Compound; Space group; Case; Theory; Remark; Result; experiment
AlW2ZrC2; P6_3/mmc, #194; -; hybrid DFT (HSE06); doubtful: it includes the strain energy of another functional's geometry; enthalpy of formation -0.4 eV/atom; -
BaSrZn2SiGa; P3m1; -; vdW-DF2; doubtful: the average over energy may be far from the value at the Fermi level itself, and can even change the other way; N(E) within ~0.2 eV of EF 0.655 states/eV per atom; -
ZnMgBa6O8; R32, #155; -; DFT (LDA); -; volume per atom 18 Å³/atom; -
Al2NbHf3; P-3m1, #164; -; DFT (r2SCAN); -; "lattice parameter a 4.794 angstrom; cell parameter along the c axis 5.742 angstrom; density ρ 9.912 g/cm³; mean nearest-neighbour (NN) spacing 2.813 angstrom"; -
LaInSe2; Amm2; -; DFT (r2SCAN); without LO-TO splitting; highest Γ-point phonon frequency 200 1/cm; -
Ni2AuSr2; Immm, #71; -; DFT-PBEsol; -; "lowest optical-branch frequency at the BZ center (negative for an imaginary mode) 82.99 1/cm; λe-ph 0.210; mean free path of electrons at 300 K 11.39 nm"; -
ScSi2; Cmcm, #63; -; DFT (r2SCAN); -; N(E) within ~0.2 eV of EF 0.351 states/eV per atom; -
ZrHfSi; Ima2, #46; -; DFT-PBEsol; -; bulk modulus B0 142 GPa; -
AuNaBaF6; C2, #5; -; r²SCAN+D3(BJ); doubtful; conduction-band effective mass 9.08 m₀; -
Cs3La3Te2S4; P1; -; MACE-MPA-0 (machine-learned potential); -; "Voigt–Reuss–Hill shear modulus 11.68 GPa; Young's modulus E in the Hill approximation 30.67 GPa; max. Γ phonon freq. (computed cell) 215.3 1/cm; mixing energy relative to CsLaTe2 and CsLaS2 in the R3m structure 27.62 meV per atom; Voigt-Reuss-Hill Poisson ratio ν_VRH 0.314; longitudinal sound velocity vl (polycrystalline) 3.111 km s⁻¹"; -
C15 TaCo2; Fd-3m; -; DFT (r2SCAN); -; volume per atom 13 Å³/atom; volume = 12.59 Å³/atom (diffraction)
CdRb3H5; I4/mcm, #140; +0.8% (001) biaxial strain; SCAN+rVV10; -; computed band gap 3.5 eV; -
Mg2Si; Fm-3m, #225; -; LC-ωPBE; -; computed minimum direct energy gap 6.921 eV; smallest direct gap = 2.17 eV (roughly, at 77 K, by reflectivity)
MoZrTi2N4; P-6m2, #187; -; DFT-PBEsol; -; enthalpy of formation -1.3 eV/atom; -
Nb2InK3O8; P-3m1, #164; -; r²SCAN+D3(BJ)-ATM; doubtful; linear birefringence (e-ray index minus o-ray index) 0.040; -
WPbF6; Fm-3m, #225; in the unit cell of CaWF6; DFT (LDA); doubtful: the average over energy may be far from the value at the Fermi level itself, and can even change the other way; N(E) within ~0.2 eV of EF 1.817 states/eV per atom; -